Simulation summary

Crystal	Symmetry	System	measured	Functional	Remark	Result
MnFe₃	#221	-	-	DFT (PBEsol)	doubtful	enthalpy of formation 0.02 eV per atom
AlIr	#156	-	-	DFT (PBE)	-	volume 14.6 Å³/atom
TiZr₂Pb₃O₉	#38	under biaxial strain of -4.5% in the (100) plane, other dimensions fixed	-	DFT (r2SCAN)	-	mean nearest-neighbor separation 2.040 Å; shortest Pb–neighbor distance in the first coordination shell 2.392 Å; largest Pb–ligand distance in the first coordination shell 2.683 Å
W₂TaN₃	#190	-	-	DFT (PBE)	-	D(E) averaged from about 0.4 eV below to about 0.4 eV above EF 0.458 states/eV per atom
CsNaF2	R-3m	+1.5% biaxial strain in the (0001) plane	-	GW (G0W0 from PBE)	-	calculated Eg 8.53 eV
SnRh₂Mn	#225	in the unit cell of MnRh₂Ge	-	PET-OMat-S (machine-learned potential)	-	softest optical mode frequency at q = 0 (negative if unstable) 183.7 1/cm
TiNb3Al2C2	P-3m1	+2% biaxial strain in the (0001) plane	-	optB88-vdW	-	D(E) averaged from about 0.4 eV below to about 0.4 eV above EF 0.412 states/eV per atom
InAlGaB₅N₈	#6	under biaxial strain of -2.25% in the (001) plane, other dimensions fixed	-	DFT (PBEsol)	-	electron band mass 0.98 mₑ
ordered ScIn₀.₅Ga₀.₅O₃	#146	biaxially strained by -0.75% in the (0001) plane	-	DFT (PBEsol)	-	electron band mass 0.47 mₑ
BiCuO₂	#166	-	-	WC	-	enthalpy of formation -0.63 eV per atom
ZrSiO₄	#65	in the unit cell of ZrGeO₄	-	DFT (PBEsol)	-	electron band mass 0.49 mₑ
W₂MnKO₈	#2	-	-	DFT (r2SCAN)	-	maximum atom-resolved spin moment 3.710 Bohr magnetons
RhNiMo₆	#200	biaxially strained by +1% in the (110) plane	-	DFT (PBE)	-	calculated Eg 0.00 eV
hexagonal GaN	-	in the unit cell of AlN	unstrained GaN (P63mc): transverse speed of sound = 4.444 km/s (single crystal, average of measured single-crystal elastic constants), Debye temperature = 600 K (298 K); unstrained GaN (wurtzite, P63mc): C44 = 101 GPa, Poisson's ratio = 0.23, longitudinal speed of sound = 8 km/s	MACE-MPA-0 (machine-learned potential)	-	elastic stiffness coefficient c44 78.86 GPa; Poisson's ratio νH in the Hill approximation 0.318; polycrystalline longitudinal sound velocity 7.339 km/s; polycrystalline shear wave velocity 3.790 km/s; Debye temperature (elastic) 573.7 K
LaScFe2O6	R32	-	-	DFT (PBEsol)	-	magnetization M 0.58 μB/atom
CoBa₂S₂Br₂	#139	spin-restricted	-	revPBE	doubtful	D(E) averaged from about 0.4 eV below to about 0.4 eV above EF 0.856 states/eV per atom
Cd₂SnPb₂Se₅	#160	-	-	DFT (PBEsol)	-	enthalpy of formation -0.49 eV per atom
Ge3C	P63mc	+0.75% biaxial strain in the (0001) plane	-	DFT (PBE)	-	D(E) averaged from about 0.2 eV below to about 0.2 eV above EF 0.162 states/eV per atom; elastic strain energy 0.852 meV per atom; half-trace of the in-plane stress tensor (compression negative) 1.273 GPa
La3NbO7	Cmcm	-	-	LDA (VWN)	doubtful	electron band mass 1.46 mₑ
h-ScN	-	-	ScN (Fm-3m): volume = 11.39 Å³/atom (diffraction)	MS2	-	volume 13.4 Å³/atom
ZrAuKS₃	#63	-	-	PET-OMAD-S+D3(BJ) (machine-learned potential)	-	enthalpy of formation -1.25 eV per atom
Ni₄PtCoFe₂	#25	uniaxial strain ε = +3% along [010]	-	DFT (PBEsol)	-	magnetization M 1.28 μB/atom
AgCd	#221	-	-	DFT (PBE)	-	D(E) averaged from about 0.2 eV below to about 0.2 eV above EF 0.263 states/eV per atom; ⟨vF⟩ 14.41 10⁵ m/s; polycrystalline shear modulus in the Voigt-Reuss-Hill approximation 17.12 GPa; isotropic Young's modulus in the Voigt–Reuss–Hill (VRH) scheme 47.75 GPa; elastic stiffness coefficient c11 78.65 GPa; elastic stiffness coefficient c12 73.83 GPa
PtCoFe	#156	-	-	DFT (r2SCAN)	doubtful: it includes the strain energy of another functional's geometry	enthalpy of formation -0.06 eV per atom